NiCrP4 in P21212, #18 / r²SCAN / shear modulus μ 75.5 GPa / elastic modulus (E) 188 GPa
TlAlF4 in Cmc21 / r²SCAN / density ρ 5.62 g cm⁻³ / energy relative to competing phases 56 meV/atom / cohesive energy 4.74 eV/atom [experiment: TlAlF4 (tetragonal, P4/mmm): density 6.09 g/cm³]
CrCo2AgS4 in C2/m, #12 / r²SCAN / total magnetic moment per atom 0.00 Bohr magnetons per atom
FeLa2AgO6 in P21/c, #14 / GGA-PBE / density ρ 6.71 g cm⁻³ / energy relative to competing phases -24 meV/atom / cohesive energy 5.61 eV/atom
Ru3Cr3SiP2 in P-62m, #189 / GGA-PBE / total magnetic moment per atom 0.00 Bohr magnetons per atom
lithium metaborate in Aem2, #39 / HSE06 / calculated Eg 7.38 eV [experiment: LiBO2 (P21/c): optical gap 7.56 eV (vacuum-UV transmission cutoff)]
TiEuO3Cl in C2/m, #12 / GGA-PBEsol / f-electron excitation energy to the unoccupied bands in the Hubbard-I approximation 8.5 eV
Li4FeO5 in P-1 / r2SCAN+U / volume per atom 8.3 Å^3/atom
Cd2HgO3 in C2, #5 / r²SCAN / density ρ 9.27 g cm⁻³ / energy relative to competing phases 22 meV/atom / cohesive energy 2.82 eV/atom
orthorhombic calcium titanate, element: Ti / PBEsol, harmonic / lowest zone-centre optic phonon wavenumber calculated with PBEsol (negative when imaginary) 33 cm-1 / ω_max(Γ) (PBEsol, no NAC) 798 cm-1 / lowest phonon frequency at cell-doubling q-points (PBEsol, negative if imaginary) 62 cm-1 / PBEsol minimum phonon frequency ω_min (negative if imaginary, otherwise set to 0) 0 cm-1 / maximum lattice vibrational frequency at the PBEsol level 798 cm-1 / average phonon frequency (PBEsol) 338 cm-1
CuNaCl2 in R-3m, #166 / GGA-PBE / total magnetic moment per atom 0.00 Bohr magnetons per atom
Li11Mn2Rh7O20 in P-1 / r2SCAN+U / volume per atom 9.1 Å^3/atom
TaTiO4 in Cmmm, #65 / GGA-PBE / density ρ 7.08 g cm⁻³ / energy relative to competing phases 15 meV/atom / cohesive energy 7.16 eV/atom / density of states at the Fermi energy 0.52 per eV per atom
MoV5Si2 in P42/nnm, #134 / GGA-PBE / density ρ 6.36 g cm⁻³ / energy relative to competing phases -4 meV/atom / cohesive energy 5.77 eV/atom / density of states at the Fermi energy 1.30 per eV per atom
sodium yttrium sulfide in R-3m, #166, start: r²SCAN / GW (G0W0 from r2SCAN) / calculated Eg 3.98 eV [experiment: NaYS2 (R-3m): band gap 4.01 eV (doped, band edge in photoluminescence excitation)]
OsW in P-6m2, #187 / GGA-PBE / volume per atom 15.2 Å^3/atom
Cr4O11 in C2/m, #12 / r2SCAN+U / E_f -1.59 eV/atom
Cu2ZnO4 in Fd-3m, no spin / r²SCAN / volume per atom 10.1 Å^3/atom
NiSr2H4 in Pnma, #62 / DD-r2SCANH with spin-orbit coupling / calculated Eg 2.52 eV
ferric hydroxide in Pc, #7 / r2SCAN+U+rVV10 / volume per atom 7.9 Å^3/atom
CaTa2O6 in P42/mnm / GGA-PBE / calculated Eg 2.66 eV [experiment: CaTa2O6 (phase not stated): band gap 4.0 eV]
Zr4GaSe8 in F-43m, #216 / GGA-PBE / total magnetic moment per atom 0.00 Bohr magnetons per atom
NiMn2Li3P3 in P4/nmm, #129 / r²SCAN / maximum atomic magnetic moment μ_max 3.78 μ_B / saturation magnetization 0.00 T / magnitude of the spin polarisation P at the Fermi energy 0.0 % / magnetic energy difference ΔE = E_other − EFM (lowest-energy other order) -562 meV per magnetic atom
Ba4AsCl5 in Immm, #71 / HSE06 / calculated Eg 2.24 eV
TaSeS in P3m1, #156 / r2SCAN+rVV10 / E_f -1.04 eV/atom
MnNiSbO6 in C2/m, #12 / r²SCAN / volume per atom 10.1 Å^3/atom
Y2MnO8As in I-4m2, #119 / r2SCAN+U / density ρ 4.61 g cm⁻³ / energy relative to competing phases 67 meV/atom
Rb2LiFeCl6 in P4/mbm / r2SCAN+U+rVV10 / density ρ 3.04 g cm⁻³
Cu6NaAs3 in Cm, #8 / r²SCAN / volume per atom 17.1 Å^3/atom
ScCsS2 in C2/c, #15 / HSE06 / E_f -1.79 eV/atom
InTh in Pm-3m, #221 / r²SCAN / E_f -0.28 eV/atom
KSnAs in P63mc / GGA-PBE / volume per atom 33.0 Å^3/atom [experiment: volume 31.13 Å³/atom (diffraction)]